- H2NiO2 in P-3m1: r²SCAN+rVV10 largest single-site spin moment (m_max) 1.686 μB [measured: ordered moment = 2 μB (beta, brucite type, powder, for Ni, neutron diffraction)]
- triclinic C10H22MnN4O16P4 in P-1, triclinic, under 7.5 GPa pressure: r²SCAN+rVV10 largest single-site spin moment (m_max) 4.323 μB
- monoclinic YCoF5 in C2/c, monoclinic: DFT-PBEsol largest single-site spin moment (m_max) 2.685 μB
- rhombohedral LiOsP2O6 in R3m, rhombohedral: AM05 (remark: doubtful: the smearing may have much effect on the result) largest single-site spin moment (m_max) 1.605 μB
- tetragonal vanadium(IV) oxide in I41/a, tetragonal, lattice fixed to that of NbO2: HLE17 largest single-site spin moment (m_max) 1.257 μB
- tetragonal NpNi2Si2 in I4/mmm, tetragonal, (110) in-plane biaxial strain of +2.25%, no out-of-plane cell relaxation: DFT-PBEsol (remark: doubtful: the result may have an error that comes from the set-up or the analysis) largest single-site spin moment (m_max) 3.318 μB
- Zr3MoSe6 in R-3: hybrid DFT (HSE06) largest single-site spin moment (m_max) 1.756 μB
- cubic Rb2MnFeC6N6 in Fm-3m, cubic, ε_[111] = +0.5%, uniaxial: hybrid DFT (HSE06) largest single-site spin moment (m_max) 0.868 μB
- orthorhombic TlCrO2Cl2 in Pmm2, orthorhombic, ferromagnetic (100) planes stacked antiferromagnetically: rVV10 largest single-site spin moment (m_max) 2.455 μB, E − E(FM start) -15.69 meV per Cr atom
- monoclinic TaTiVWS8 in P2/m, monoclinic: HSE06+D3(BJ) largest single-site spin moment (m_max) 1.720 μB
- monoclinic Ca5MnSe6 in C2/m, monoclinic: EV93 largest single-site spin moment (m_max) 4.422 μB
- orthorhombic HfTi2VO8 in C222, orthorhombic, ε_biax = -0.8% in the (100) plane: SCAN largest single-site spin moment (m_max) 0.937 μB
- α-MnMoO4-type chromium orthovanadate in C2/m, monoclinic, under 3 GPa pressure: DFT-PBEsol largest single-site spin moment (m_max) 2.579 μB [measured: CrVO4 (CrVO4 type, Cmcm) at ambient pressure: ordered moment = 2.1 μB (for Cr, neutron diffraction)]
- trigonal disodium hexafluoroiridate in P-31m, trigonal: mBEEF largest single-site spin moment (m_max) 0.768 μB
- rhombohedral KOsBr6 in R-3m, rhombohedral, under 1 GPa pressure: DFT (LDA) largest single-site spin moment (m_max) 1.247 μB
- trigonal Sr2CoZnO2S2 in P3m1, trigonal, lattice fixed to that of Sr2CoZnO2Se2: DFT-PBEsol largest single-site spin moment (m_max) 2.282 μB
- VPt2Al4 in R-3m, +2% uniaxial strain along [1-100]: DFT-PBEsol (remark: not the ground state; doubtful: the result may have an error that comes from the set-up or the analysis) largest single-site spin moment (m_max) 1.991 μB
- monoclinic Cu4FeSi2S7 in C2, monoclinic: PBEsol+SOC (remark: not the ground state) largest single-site spin moment (m_max) 3.168 μB, maximum absolute local orbital moment 0.116 μB
- tetragonal Ca3Fe2O5Br2 in I4/mmm, tetragonal, ε_biax = -4.5% in the (001) plane: HSE06+D3(BJ) (remark: doubtful: the k-mesh, or the interpolation on it, may be too coarse) largest single-site spin moment (m_max) 4.132 μB
- monoclinic Hf2VSe4Te2 in C2/m, monoclinic, under 3 GPa pressure: HSE06+D3(BJ) largest single-site spin moment (m_max) 1.820 μB
- tetragonal cerium oxytelluride in I4/mmm, tetragonal: hybrid DFT (HSE06) largest single-site spin moment (m_max) 0.908 μB
- monoclinic MnGeS4 in C2/m, monoclinic: hybrid DFT (HSE06) largest single-site spin moment (m_max) 3.380 μB
- beta-O in R-3m, at 0.5 GPa: TPSS largest single-site spin moment (m_max) 0.802 μB
- Ni4P2O9 in Pnma: hybrid DFT (HSE06) largest single-site spin moment (m_max) 1.757 μB
- monoclinic Ba2VO3 in C2/m, monoclinic: hybrid DFT (HSE06) largest single-site spin moment (m_max) 2.485 μB
- monoclinic NiPtBi2O8 in P2/m, monoclinic: hybrid DFT (HSE06) largest single-site spin moment (m_max) 1.594 μB
- ReO3-type iron trifluoride in Pm-3m, cubic, udud magnetic order: hybrid DFT (HSE06) largest single-site spin moment (m_max) 4.147 μB, ΔE vs. the FM-start solution -55.87 meV per Fe atom [measured: FeF3 (pyrochlore, Fd-3m): ordered moment = 3.32 μB (for Fe, neutron diffraction)]
- CrGaB2O6 in R-3, spins up-up-down: DFT (LDA) largest single-site spin moment (m_max) 2.665 μB, magnetic energy difference ΔE vs. the FM-start calculation 0.281 meV per Cr atom
- BaTi2AlO6 in Cm: DFT (r2SCAN) largest single-site spin moment (m_max) 0.763 μB
- tetragonal Rb3NiO2 in P42/mnm, tetragonal, +2.25% strain along the [110] axis, no transverse cell relaxation: hybrid DFT (HSE06) largest single-site spin moment (m_max) 0.951 μB
- hexagonal CsTiI3 in P63/mmc, hexagonal, ε_biax = -1% in the (10-10) plane: hybrid DFT (HSE06) largest single-site spin moment (m_max) 1.542 μB
- trigonal V2CrS4Se2 in P3m1, trigonal, ε_biax = +2.25% in the (0001) plane: hybrid DFT (HSE06) (remark: doubtful: the cells may be in different spin or electronic states, so their differences needn't come from the stated change) largest single-site spin moment (m_max) 1.217 μB